{"compound": "aluminum antimonide", "system": "W_{Al} defect, on 1 of 27 sublattice sites", "method": "DSH", "remark": "doubtful", "calculated largest energy gap near the Fermi level [eV]": 0.931, "calculated HOMO-LUMO gap [eV]": 0.931, "experimental value": "undoped AlSb (F-43m): band gap = 1.58 eV (indirect)"}
{"compound": "Cu₂ZnSiO₄", "space_group": "C2/m", "method": "DFT-HSE06", "calculated largest energy gap near the Fermi level [eV]": 2.668, "calculated HOMO-LUMO gap [eV]": 2.668}
{"compound": "CrAlF₆", "space_group": "P3̄1c", "method": "DD-r2SCANH", "calculated largest energy gap near the Fermi level [eV]": 9.507, "calculated HOMO-LUMO gap [eV]": 9.507, "largest on-site spin moment [Bohr magnetons]": 2.624}
{"compound": "Ag₃VTe₄", "space_group": "P4̄3m", "system": "Se_{Te} defect, on 1 of 16 sublattice sites", "method": "DFT-r2SCAN", "calculated largest energy gap near the Fermi level [eV]": 0.605, "calculated HOMO-LUMO gap [eV]": 0.605}
{"compound": "HfSn₂PtS₈", "space_group": "P3m1", "system": "Br_{S} defect (site 6 of 8), on 1 of 24 sublattice sites", "method": "DFT-PBEsol", "remark": "doubtful", "calculated largest energy gap near the Fermi level [eV]": 0.468}
{"compound": "La2Zr2O7", "space_group": "Fd-3m", "method": "HSE12", "calculated largest energy gap near the Fermi level [eV]": 6.173, "calculated HOMO-LUMO gap [eV]": 6.173}
{"compound": "TiSn3S6Se2", "space_group": "C2", "method": "DD-PBE0+SOC", "calculated largest energy gap near the Fermi level [eV]": 0.782, "calculated HOMO-LUMO gap [eV]": 0.782}
{"compound": "BaSe₂Mo₂O₁₁", "space_group": "Cmc2₁", "method": "HSE06@PBE", "calculated largest energy gap near the Fermi level [eV]": 4.252, "calculated HOMO-LUMO gap [eV]": 4.252}
{"compound": "manganese phosphorus trisulfide", "space_group": "C2/m", "system": "Co_{Mn} defect, on 1 of 6 sublattice sites", "method": "HSE03", "remark": "doubtful", "calculated largest energy gap near the Fermi level [eV]": 2.408, "experimental value": "undoped MnPS3 (C2/m): band gap = 3.0 eV"}
{"compound": "boron oxide-I", "method": "HSE06@PBE", "calculated largest energy gap near the Fermi level [eV]": 8.534, "calculated HOMO-LUMO gap [eV]": 8.534, "experimental value": "band gap = 9.0 eV (α, hexagonal)"}
{"compound": "SrTa2O6", "space_group": "Pnma", "system": "In substituting for Sr, 1 in 4", "method": "BEEF-vdW", "remark": "doubtful: the moment doesn't fit the electron count, so bands are partly filled on this k-mesh", "calculated largest energy gap near the Fermi level [eV]": 1.875, "calculated HOMO-LUMO gap [eV]": 0.000, "experimental value": "undoped SrTa2O6 (Pnma): band gap = 4.4 eV (powder, diffuse-reflection absorption spectroscopy)"}
{"compound": "Ba₂AuO₂Br", "space_group": "R3̄m", "method": "ωB97X", "calculated largest energy gap near the Fermi level [eV]": 8.049, "calculated HOMO-LUMO gap [eV]": 8.049}
{"compound": "AgAlS2", "space_group": "P3m1", "system": "Te substituting for Al, 11.1% Te", "method": "DFT-HSE06", "remark": "doubtful: this method may have relaxed the cell to another structure than the given one", "calculated largest energy gap near the Fermi level [eV]": 2.206, "experimental value": "undoped AgAlS2 (I-42d): band gap = 3.13 eV (single crystal, room-temperature gap)"}
{"compound": "Ga₂Al₂BAs₅", "space_group": "R3m", "system": "Sn_{Al} defect (site 2 of 2), on 1 of 8 sublattice sites", "method": "DFT-PBEsol", "calculated largest energy gap near the Fermi level [eV]": 0.259, "calculated HOMO-LUMO gap [eV]": 0.000}
{"compound": "Sr2AlNbO6", "space_group": "I4/m", "system": "neutral O interstitial, 40-atom cell", "method": "HISS+SOC", "calculated largest energy gap near the Fermi level [eV]": 5.318, "calculated HOMO-LUMO gap [eV]": 5.318}
{"compound": "Cs₂Sb₂Al₂O₇", "space_group": "P3̄m1", "system": "Rb_{Cs} defect, on 1 of 6 sublattice sites", "method": "DFT-HSE06", "calculated largest energy gap near the Fermi level [eV]": 4.717, "calculated HOMO-LUMO gap [eV]": 4.717}
{"compound": "Na3HS2O8", "space_group": "P21/c", "system": "N substituting for O (site 2 of 8), 1 in 32", "method": "DD-RSH-CAM", "remark": "doubtful", "calculated largest energy gap near the Fermi level [eV]": 7.485}
{"compound": "Rb₂NiBr₄Cl₂", "space_group": "I4/mmm", "system": "Niᵢ× defect, simulation box of 36 atoms", "method": "DFT-HSE06", "remark": "doubtful: the moment doesn't fit the electron count, so bands are partly filled on this k-mesh", "calculated largest energy gap near the Fermi level [eV]": 0.394, "calculated HOMO-LUMO gap [eV]": 0.000, "total spin magnetic moment of the cell [Bohr magnetons]": 0.500, "largest on-site spin moment [Bohr magnetons]": 1.445}
{"compound": "scheelite-type yttrium orthovanadate", "space_group": "I4₁/a", "method": "DFT-HSE06", "calculated largest energy gap near the Fermi level [eV]": 4.397, "calculated HOMO-LUMO gap [eV]": 4.397, "experimental value": "YVO4 (I41/amd): band gap = 3.8 eV"}
{"compound": "strontium hafnate", "space_group": "Cmcm", "method": "DFT-HSE06", "calculated largest energy gap near the Fermi level [eV]": 5.520, "calculated HOMO-LUMO gap [eV]": 5.520, "experimental value": "SrHfO3 (cubic perovskite, Pm-3m): band gap = 6.1 eV"}
{"compound": "mercury tetraborate", "space_group": "Pmn2₁", "system": "Si_{B} defect (site 2 of 2), on 1 of 16 sublattice sites", "method": "DFT-HSE06", "calculated largest energy gap near the Fermi level [eV]": 4.024, "calculated HOMO-LUMO gap [eV]": 0.000}
{"compound": "SrMg₂Ti₂O₇", "space_group": "Imm2", "method": "DFT-HSE06", "calculated largest energy gap near the Fermi level [eV]": 3.772, "calculated HOMO-LUMO gap [eV]": 3.772}
{"compound": "Cs2La2SSe3", "space_group": "P3m1", "method": "r2SCAN+D3(BJ)-ATM", "calculated largest energy gap near the Fermi level [eV]": 2.582, "calculated HOMO-LUMO gap [eV]": 2.582}
{"compound": "ordered PbS₀.₂Se₀.₆Te₀.₂", "space_group": "Cm", "system": "Pb_{Se}× defect (site 1 of 3), simulation box of 30 atoms", "method": "DFT-HSE06", "calculated largest energy gap near the Fermi level [eV]": 0.211, "calculated HOMO-LUMO gap [eV]": 0.000}